{"compound": "TiWN2", "space_group": "P3m1", "system": "(11-20) surface, 6.1 Å film", "method": "HSEsol", "density of electronic states g(E) within roughly 0.2 eV on either side of the Fermi level [states/eV per atom]": 0.295}
{"compound": "Au3Sn2Sr(110) surface", "space_group": "C2/m", "system": "9.2 Å slab", "method": "vdW-DF3-opt1", "calculated bandgap energy [eV]": 0.00}
{"compound": "As2Sc6Se3Si", "space_group": "C2/m", "system": "neutral V_{Se} (site 2 of 2), 36-atom cell, chemical potentials of the pure elements", "method": "SevenNet-l3i5 (machine-learned potential)", "E_f [eV]": 3.74}
{"compound": "AgCuScY(110) surface", "space_group": "F-43m", "system": "9.7 Å slab", "method": "hybrid DFT (HSE06)", "vacuum work function [eV]": 3.41}
{"compound": "GaInN2", "space_group": "R3m", "system": "neutral V_{N} (next to 3 Ga and 1 In), 28-atom cell, chemical potentials of the pure elements", "method": "PET-OMAD-S+D3(BJ) (machine-learned potential)", "E_f [eV]": 2.16}
{"compound": "rutile-type O2W(101) surface", "system": "7.1 Å slab", "method": "DFT (r2SCAN)", "density of electronic states g(E) within roughly 0.2 eV on either side of the Fermi level [states/eV per atom]": 0.303}
{"compound": "WRh3", "space_group": "P63/mmc", "system": "(10-11) surface, 12.7 Å film", "method": "hybrid DFT (HSE06)", "remark": "doubtful: it includes the strain energy of another functional's geometry", "surface energy γ [J m⁻²]": 3.13}
{"compound": "Cd3S2Se", "space_group": "Cc", "system": "(010) surface, 3.6 Å film", "method": "BLYP+D3", "remark": "doubtful: it includes the strain energy of another functional's geometry", "surface energy γ [J m⁻²]": 0.51}
{"compound": "Br4MnRb2", "space_group": "I4/mmm", "system": "Cl_{Br} (next to 1 Mn), 1-in-16 replacement", "method": "LDA+U", "total spin moment ms of the cell [μB]": 0.000, "maximum local spin moment [μB]": 4.536}
{"compound": "Ca4LiNa3Sn4Tl4", "space_group": "P-43m", "method": "DFT (r2SCAN)", "mean atomic volume [A^3/atom]": 27.2}
{"compound": "Fe3SiV2", "space_group": "P63/mmc", "method": "DFT (r2SCAN)", "lattice parameter a [angstrom]": 4.656, "c-axis lattice parameter [angstrom]": 7.621, "crystallographic density Dx [g/cm3]": 6.906, "average nearest-neighbour interatomic distance [angstrom]": 2.432, "smallest interatomic separation [angstrom]": 2.266}
{"compound": "BaInO6Te", "space_group": "P312", "method": "hybrid DFT (HSE06)", "calculated bandgap energy [eV]": 0.00}
{"compound": "PdRh2PtAg2", "space_group": "C2/m", "method": "hybrid DFT (HSE06)", "calculated bandgap energy [eV]": 0.00}
{"compound": "AlFe2Pt3", "space_group": "Cmmm", "method": "DFT-PBEsol", "density of electronic states g(E) within roughly 0.4 eV on either side of the Fermi level [states/eV per atom]": 0.696, "spin polarisation near the Fermi level [%]": -53.89, "maximum local spin moment [μB]": 2.981}
{"compound": "layered perovskite Sr2RuO4", "space_group": "I4/mmm", "method": "PBEsol+DMFT", "largest screened d-shell local moment in the paramagnetic phase [μB]": 0.838, "largest equal-time local magnetic moment of any d shell [μB]": 1.732, "QP mass enhancement": 1.915}
{"compound": "β-MgMoO4", "space_group": "C2/m", "measured": "refractive index = 1.82 (powder, at 589 nm, least principal value, grain immersion in white light)", "method": "DFT (r2SCAN)", "absorption edge at α = 10 μm⁻¹ [eV]": 4.394, "reflectance (589 nm) [%]": 12.48, "refractive index n (λ = 589 nm)": 2.093, "extinction coefficient κ (λ = 589 nm)": 0.000, "refractive index n (λ = 193 nm)": 2.021, "extinction coefficient κ (λ = 193 nm)": 0.683}
{"compound": "Ta2WMoSe8", "space_group": "P-6m2", "system": "P substituting for Se (site 2 of 4), 1 in 32", "method": "DFT (r2SCAN)", "remark": "doubtful: it includes the strain energy of another functional's geometry", "energy of substitution [eV]": 1.27}
{"compound": "AsBiGa2Sn4", "space_group": "I-4", "method": "SevenNet-l3i5 (machine-learned potential)", "formation energy per atom [eV/atom]": 0.07}
{"compound": "MoP2", "space_group": "Cmc21", "system": "As_{Mo}, dopant: As, 12.5%", "method": "DFT-PBEsol", "density of electronic states g(E) within roughly 0.4 eV on either side of the Fermi level [states/eV per atom]": 0.217}
{"compound": "Co2N2Sr(100) surface", "space_group": "I4/mcm", "system": "9.0 Å slab", "method": "DFT (r2SCAN)", "average nearest-neighbour interatomic distance [angstrom]": 1.946, "geometric slab thickness excluding atomic radii [angstrom]": 7.710, "smallest interatomic separation [angstrom]": 1.722}
{"compound": "titanite-type CaGe2O5", "space_group": "C2/c", "system": "Zn_{Ge} (6-fold site), 1-in-8 replacement", "method": "DFT (r2SCAN)", "total spin moment ms of the cell [μB]": 2, "maximum local spin moment [μB]": 0.691}
{"compound": "C2N2Ti3V", "space_group": "Cm", "method": "MACE-MPA-0 (machine-learned potential)", "incompressibility [GPa]": 278}
{"compound": "Mg3Pb5S8", "space_group": "Amm2", "system": "Bi substituting for Mg (site 1 of 2), 1 in 6", "method": "DFT (r2SCAN)", "lattice parameter a [angstrom]": 5.859, "b lattice parameter [angstrom]": 8.050, "c-axis lattice parameter [angstrom]": 16.29, "average of the 6 shortest interatomic distances from the doping site [angstrom]": 2.895, "atomic volume change ΔΩ/Ω0 [%]": 2.077}
{"compound": "RbLi2F3", "space_group": "Immm", "system": "(100) surface, 9.6 Å film", "method": "DFT (LDA)", "calculated Eg^dir [eV]": 5.904}
{"compound": "Rb2PBr5", "system": "(100) film, about 12 Å thick (on the ordered crystal's own axes)", "method": "DFT-PBEsol", "ionization potential [eV]": 5.76}
{"compound": "As2F2OSr2Ti2(100) surface", "space_group": "I4/mmm", "system": "6.0 Å slab", "method": "DFT-PBEsol", "density of electronic states g(E) within roughly 0.2 eV on either side of the Fermi level [states/eV per atom]": 0.667}
{"compound": "Al2AuSc3(110) surface", "space_group": "P4/mmm", "system": "4.8 Å slab", "method": "HLE17", "density of electronic states g(E) within roughly 0.2 eV on either side of the Fermi level [states/eV per atom]": 1.326}
{"compound": "Ca5Se4Te(001) surface", "space_group": "I4/m", "system": "9.0 Å slab", "method": "hybrid DFT (HSE06)", "ionization potential [eV]": 5.24}
{"compound": "BaPd2Sb2", "system": "slab model of the (100) surface, around 7 angstroms thick, outermost palladium swapped out for copper", "method": "DFT (r2SCAN)", "vacuum work function [eV]": 3.81}
{"compound": "SrBi2O4", "space_group": "C2/m", "system": "As substituting for O (site 3 of 4), 1 in 16", "method": "r²SCAN+D3(BJ)", "total spin moment ms of the cell [μB]": 1, "maximum local spin moment [μB]": 0.459}
{"compound": "Fe2Ge(10-10) surface", "space_group": "P-62m", "system": "17.1 Å slab", "method": "DFT-PBEsol", "density of electronic states g(E) within roughly 0.2 eV on either side of the Fermi level [states/eV per atom]": 0.767, "spin polarisation near the Fermi level [%]": -57.48, "maximum local spin moment [μB]": 2.550}
{"compound": "In4Ir6Sc3Zr", "space_group": "Pm", "method": "hybrid DFT (HSE06)", "remark": "doubtful: it includes the strain energy of another functional's geometry", "mixing energy relative to Sc2Ir3In2 and Zr2Ir3In2 in the R3m structure [meV/atom]": 3.532}